First-principles data

formula  symmetry  system  functional  result  measured
Bi₄Mg₅Ca  P3̄m1  -  PET-OMAD-S (machine-learned potential)  G_Hill 20.27 GPa; Hill Young's modulus E_H 51.82 GPa; C11 68.86 GPa; C12 31.42 GPa; C13 21.46 GPa; C33 64.90 GPa  -
zinc-blende GaSb  F-43m  at 1 GPa  DFT-PBEsol  G_Hill 32.38 GPa; Hill Young's modulus E_H 81.70 GPa; C11 87.00 GPa; C12 42.17 GPa; C44 41.44 GPa  GaSb (F-43m) at ambient pressure: shear modulus = 34.2 GPa (isotropic average of measured elastic constants), C44 = 43.22 GPa (single crystal, 300 K); GaSb (zinc blende, F-43m) at ambient pressure: C11 = 88.38 GPa (300 K); GaSb (zincblende, F-43m) at ambient pressure: Young's modulus = 88 GPa (isotropic polycrystal average), C12 = 40.37 GPa (single crystal, 298 K)
TiV2Mo9  Immm  -  PET-MAD-S 1.6 (machine-learned potential)  G_Hill 85.11 GPa; Hill Young's modulus E_H 220.5 GPa; max. Γ phonon freq. (computed cell) 273.5 cm^-1; alloy formation enthalpy from the Fm3̄m parent compounds VMo₃ and TiMo₃ -2.468 meV atom⁻¹; Poisson's ratio ν_H in the Hill approximation 0.296; polycrystalline longitudinal elastic wave velocity v_l 5.648 km/s  -
Y₄NS₃  Cmmm  -  MACE-MPA-0 (machine-learned potential)  G_Hill 62.23 GPa; Hill Young's modulus E_H 154.2 GPa; Poisson's ratio ν_H in the Hill approximation 0.239; polycrystalline longitudinal elastic wave velocity v_l 6.074 km/s; shear sound speed (polycrystalline) 3.557 km/s; Debye temperature derived from elastic moduli 435.1 K  -
Al₂InGa₄N₇  R3m  -  PET-MAD-S 1.6 (machine-learned potential)  G_Hill 144.5 GPa; Hill Young's modulus E_H 362.2 GPa; C11 490.7 GPa; C12 152.8 GPa; C13 90.13 GPa; C33 552.7 GPa  -
Nb3W5  Pmm2  -  PET-OMAD-S (machine-learned potential)  G_Hill 92.68 GPa; Hill Young's modulus E_H 246.8 GPa; Poisson's ratio ν_H in the Hill approximation 0.332; polycrystalline longitudinal elastic wave velocity v_l 4.957 km/s; shear sound speed (polycrystalline) 2.488 km/s; Debye temperature derived from elastic moduli 325.6 K  -
Sn₂GeSSe₅  P3m1  -  PET-MAD-S 1.6+D3(BJ) (machine-learned potential)  G_Hill 17.87 GPa; Hill Young's modulus E_H 46.31 GPa; C11 105.0 GPa; C12 46.47 GPa; C13 14.55 GPa; C33 37.59 GPa  -
WCu2Ni  I4/mmm  -  SevenNet-0 (machine-learned potential)  G_Hill 58.24 GPa; Hill Young's modulus E_H 160.1 GPa; C11 266.8 GPa; C12 199.8 GPa; C13 178.9 GPa; C33 259.5 GPa  -
BaBi2S4  Cmcm  -  PET-OMat-S (machine-learned potential)  G_Hill 20.55 GPa; Hill Young's modulus E_H 54.50 GPa; Poisson's ratio ν_H in the Hill approximation 0.326; polycrystalline longitudinal elastic wave velocity v_l 3.719 km/s; shear sound speed (polycrystalline) 1.888 km/s; Debye temperature derived from elastic moduli 207.1 K  -
MgGeN₂  I4̄2d  -  PET-OMat-S (machine-learned potential)  G_Hill 80.55 GPa; Hill Young's modulus E_H 203.6 GPa; C11 233.0 GPa; C12 85.98 GPa; C13 121.7 GPa; C33 170.4 GPa  -
Cd₂KCsSPo₂  Cm  -  DFT (LDA)  G_Hill 7.84 GPa; Hill Young's modulus E_H 20.76 GPa; max. Γ phonon freq. (computed cell) 314.1 cm^-1; alloy formation enthalpy from the C2/m parent compounds Cs₂Cd₂SPo₂ and K₂Cd₂SPo₂ -1.012 meV atom⁻¹; Poisson's ratio ν_H in the Hill approximation 0.324; polycrystalline longitudinal elastic wave velocity v_l 2.276 km/s  -
Mg4TeS2Se  Pmm2  -  optB88-vdW  G_Hill 17.17 GPa; Hill Young's modulus E_H 46.00 GPa; max. Γ phonon freq. (computed cell) 336.3 cm^-1; Poisson's ratio ν_H in the Hill approximation 0.340; polycrystalline longitudinal elastic wave velocity v_l 4.980 km/s; shear sound speed (polycrystalline) 2.452 km/s  -